compound  space group  system  functional  remark  result  measured
C6Ta5W  Cmmm, orthorhombic  -  DFT-PBE  -  mean atomic volume 11.1 Å³ per atom  -
GeSi3Ti2  C222, orthorhombic  +2.4% [001] uniaxial strain  DFT-PBE  -  mean atomic volume 15.0 Å³ per atom  -
Al2B2N3P  Pmm2, orthorhombic  -  HSE06@PBE  -  calculated energy gap 1.90 eV  -
β-silicon nitride  -  -2% (10-10) biaxial strain  GFN1-xTB (tight binding)  -  mh* (harmonic average over directions) 1.715 m_0; elastic strain energy 10.06 meV/atom; ⟨σ∥⟩ (tension positive) -7.239 GPa  -
SiO2 (silicon dioxide)  P6422, hexagonal  +1.5% (0001) biaxial strain  PBE0@PBE  -  calculated lowest direct bandgap 8.361 eV  unstrained SiO2 (P42/mnm): optical gap = 8.75 eV (single crystal, 290 K, optical absorption threshold)
CsCuO2  Cmcm  -  DFT-PBEsol  doubtful  mh* (harmonic average over directions) 3.643 m_0  -
AgAl3FeNi3  P4mm, tetragonal  -  DFT (LDA)  -  heat of formation -0.43 eV/atom  -
VReSTe3  P3m1  at 2 GPa  r2SCAN+D3(BJ)  -  mean atomic volume 21.6 Å³ per atom  -
SnI2  -  sheet  DFT-PBE  -  electron affinity 3.96 eV  -
HfS3TeW  P3m1, trigonal  at a pressure of 0.5 GPa  DFT (LDA)  -  electronic density of states near the Fermi level (within about 0.2 eV) 0.420 states/eV per atom  -
PdTe2 (palladium ditelluride)  P-3m1, trigonal  -3% (0001) biaxial strain  DFT-PBE  -  electronic density of states near the Fermi level (within about 0.2 eV) 0.529 states/eV per atom; elastic strain energy 16.11 meV/atom; ⟨σ∥⟩ (tension positive) -3.369 GPa  -
C2NTa3V3  P3, trigonal  -  DFT (r2SCAN)  -  heat of formation -0.74 eV/atom  -
W2MoN3  Amm2  +1.5% biaxial strain in the (010) plane  MACE-MPA-0 (machine-learned potential)  -  elastic strain energy 11.27 meV/atom; ⟨σ∥⟩ (tension positive) 11.98 GPa  -
BaHf2O6Pb  Cm, monoclinic  -  DFT-PBEsol  doubtful: it relaxed to a cell whose proportions differ from the given one's by over 8%  frequency of the lowest Γ-point optical mode (negative values denote imaginary frequencies) -30.38 cm⁻¹  -
Ba3HfO9Ti2  Cm, monoclinic  -  MACE-MPA-0 (machine-learned potential)  -  isotropic shear modulus μ (Hill approximation) 49.59 GPa; Young's modulus (Voigt–Reuss–Hill average) 128.4 GPa  -
WSe2 (tungsten diselenide)  -  sheet, +2% in-plane biaxial strain  GFN1-xTB (tight binding)  -  elastic strain energy 9.294 meV/atom; avg. in-plane σ2D (tension > 0) 2.288 N/m  -
WMo3S8  Pmm2  +2.4% biaxial strain in the (010) plane, other dimensions held  HSE06@PBE  -  calculated energy gap 1.11 eV  -
MoS4W  -  sheet, uniaxial ΔL/L0 = +2% along the in-plane direction orthogonal to a shortest lattice vector  SevenNet-0 (machine-learned potential)  -  elastic strain energy 2.988 meV/atom; σ2D (uniaxial, tensile positive) 1.628 N/m  -
HgSeTeZn  R3m, rhombohedral  -  PBE+D3(BJ)  without LO-TO splitting  highest-frequency Γ mode without LO–TO splitting 176 cm⁻¹  -
h-BN  P63/mmc  -0.75% biaxial strain in the (0001) plane  rev-vdW-DF2  without LO-TO splitting  highest-frequency Γ mode without LO–TO splitting 1388 cm⁻¹  unstrained BN (hexagonal, AA' stacking, P63/mmc): highest zone-centre phonon = 1367 cm⁻¹ (infrared spectroscopy)
Ag2Ba2BiP  P-6m2, hexagonal  -  DFT-PBEsol  -  elastic stiffness coefficient c44 25.80 GPa  -
Cu2Ir  P-3m1, trigonal  -4.5% (0001) biaxial strain  DFT-PBEsol  -  mean atomic volume 11.8 Å³ per atom  -
Co6MoNb  P4/mmm, tetragonal  -  PET-OMat-S (machine-learned potential)  -  elastic stiffness coefficient c44 151.2 GPa; Poisson's ratio from the Hill-averaged bulk and shear moduli 0.270; polycrystalline longitudinal sound velocity 6.232 km/s; aggregate shear-wave velocity VS 3.498 km/s; Debye temperature from elastic wave velocities 509.2 K  -
Heusler Co2MnSi  Fm-3m, cubic  -  DFT (LDA)  -  bulk modulus B0 262 GPa  -